Q: What does r2SCAN give for Ca2Rh3Zn (space group R-3m, No. 166) (under uniaxial strain of +2% in the [0001] direction)?
A: The avg. transverse strain ε_T is -0.466 %.

Task: estimate the PET-OMat-S (machine-learned potential) result for A15 Zr3Au (-3% (110) biaxial strain, out-of-plane dimension fixed).
Answer: strain energy 32.91 meV per atom and mean biaxial stress (tension positive) -8.859 GPa

Q: What does PBEsol give for HfPo (space group P6_3/mmc, No. 194)?
A: The formation energy per atom is -0.04 eV atom⁻¹.

Task: estimate the PBEsol result for LaFeIrSn2 (space group I-4m2) (remark: not the ground state).
Answer: density of states within about 0.2 eV of the Fermi energy 1.214 states/eV per atom, spin polarization ratio near the Fermi energy -32.50 % and maximum local spin moment 2.027 μ_B

Q: What does PBEsol give for orthorhombic BaCu2Se2 (under biaxial strain of -1.5% in the (001) plane)?
A: The volume per atom is 20.4 Å³/atom.
Experiment gives unstrained BaCu2Se2 (Pnma) a volume of 21.75 Å³/atom (diffraction).

Q: What does SOGGA give for Nb4Ni3 (space group P6/mmm, No. 191)?
A: The volume per atom is 14.2 Å³/atom.

Task: estimate the SevenNet-l3i5 (machine-learned potential) result for TaNbPdTe6 (space group Cm, No. 8) (remark: doubtful: it includes the strain energy of another functional's geometry).
Answer: formation energy per atom -0.40 eV atom⁻¹

Q: What does HSE06 give for Y4S3O4 (space group Amm2) (at 4.5 GPa)?
A: The volume per atom is 16.1 Å³/atom.

Q: What does HSE06+D3 give for C6H17AsN2O5 (space group P-1)?
A: The calculated band gap is 5.56 eV.

Task: estimate the PBEsol result for Y3NbO7 (space group Cmcm, No. 63) (remark: without LO-TO splitting).
Answer: highest Γ-point phonon frequency 894 1/cm

Q: What does r2SCAN give for HfZrPd12In2 (space group I4/mmm)?
A: The volume per atom is 15.9 Å³/atom.

Q: What does HSE06 give for Na2ZnSnSSe3 (space group Cm, No. 8)?
A: The calculated band gap is 1.37 eV.

Q: What does PET-OMat-S (machine-learned potential) give for ordered CdSe0.125S0.375Te0.5 (space group C2, No. 5)?
A: The shear modulus (VRH average) is 14.69 GPa, the Hill-averaged Young's modulus is 39.40 GPa, the ν_VRH is 0.342, the longitudinal sound velocity v_l (polycrystalline) is 3.412 km/s, the shear sound speed (polycrystalline) is 1.674 km/s and the θ_D from elastic constants is 177.4 K.

Task: estimate the mBEEF result for Ca2FeTaO6 (space group P4/mmm, No. 123).
Answer: volume per atom 12.3 Å³/atom

Q: What does MS-PBEl give for CuPTe3 (space group P4_2/mnm, No. 136)?
A: The density of states within about 0.4 eV of the Fermi energy is 0.486 states/eV per atom.

Q: What does vdW-DF2 give for ZrSPo (space group Pnma, No. 62)?
A: The formation energy per atom is -1.20 eV atom⁻¹.